First-principles data

Within HSE06, rhombohedral TlYTeSe in #166 is found to have a computed band gap of 1.35 eV.

Within r²SCAN, ScInN2 in I41/amd is found to have a formation energy of -1.00 eV/atom.

tetragonal CsTlLa2Th2Ti2O12 in #99 was studied in r²SCAN, where its volume equals 15.8 Å³/atom.

hexagonal Nb3TeS3 in #176 was studied in r2SCAN+rVV10, where its bulk modulus equals 73 GPa.

orthorhombic In16SnSe7S16 in #35 was studied in HSEsol, where its computed band gap with spin-orbit coupling equals 1.84 eV, its density equals 4.19 g/cm³ and its energy above competing phases equals 81 meV/atom.

Within r²SCAN, tetragonal AlZr3Si2Se3 in #115 is found to have a formation energy of -1.15 eV/atom.

In experiments on BN (cubic, F-43m), the shear modulus is 405 GPa (polycrystal, 298 K). In experiments on BN (α, P63/mmc), the Young's modulus is 84.83 GPa (ceramic, 298 K, hot-pressed, parallel to pressing direction). Within r2SCAN+D4, r-boron nitride in #160 is found to have a shear modulus of 101 GPa and a Young's modulus of 244 GPa.

Within r²SCAN, cubic K3NaO(111) in #221 is found to have a surface energy of 0.02 J/m2.

Na4MgAl2GeO8 in Pc was studied in r²SCAN, where its volume equals 12.8 Å³/atom.

Ba4W3S7 in Fm-3m was studied in r2SCANh, where its volume equals 26.3 Å³/atom.

Sr5PbIr4O18 in P1 was studied in r²SCAN, where its density equals 6.87 g/cm³, its energy above competing phases equals 27 meV/atom and its cohesive energy equals 4.99 eV/atom.

Within r²SCAN, hexagonal ZnBe3Te4 in #186 is found to have a density of 5.20 g/cm³, an energy above competing phases of 17 meV/atom and a cohesive energy of 3.22 eV/atom.

Within r2SCAN+rVV10, tetragonal In8As7PS32 in #81 is found to have a bulk modulus of 24 GPa.

In experiments on LaTaO4 (Cmc21), the volume is 13.61 Å³/atom (diffraction). Within r²SCAN, tetragonal LaTaO4 (lanthanum orthotantalate) in #88 is found to have a volume of 14.1 Å³/atom.

orthorhombic ordered Ba0.5Sr0.5Si2 in #62 was studied in HSE06, where its computed least direct gap equals 1.30 eV.

Within r²SCAN, orthorhombic ReCoB in #62 is found to have a shear modulus of 148 GPa and a Young's modulus of 393 GPa.

Within r²SCAN, trigonal SrZr2CN2 in #164 is found to have a volume of 14.1 Å³/atom.

Within a fit to the RPA's screening (on r2SCAN's bands), cubic ordered In1.5Ga0.5O3 in #206 is found to have an inverse range of the screening of 1.41 Å⁻¹.

Within r²SCAN, rhombohedral BiZnO3(01-12) in #146 is found to have a surface energy of 0.52 J/m2.

orthorhombic Ti3N2S3 in #63 was studied in HSE06, where its computed least direct gap equals 2.22 eV, its density equals 2.45 g/cm³ and its energy above competing phases equals 255 meV/atom.

Within r²SCAN, orthorhombic TlZr3N5 in #63 is found to have a net magnetic moment of 0.00 μB/atom.

Within r2SCAN+U ΔSCF, scaled to measurement, Rb2GdScO4 in Pnnm is found to have an estimated energy of Ce³⁺'s lowest 4f-5d absorption of 2.05 eV.

orthorhombic Ba3Ge2Se2 in #38 was studied in r2SCAN+rVV10, where its volume equals 36.3 Å³/atom.

The (100) surface of AgPd7O12 in P2/m was studied in r2SCAN+U (remark: may be polar), where its surface energy equals 0.96 J/m2.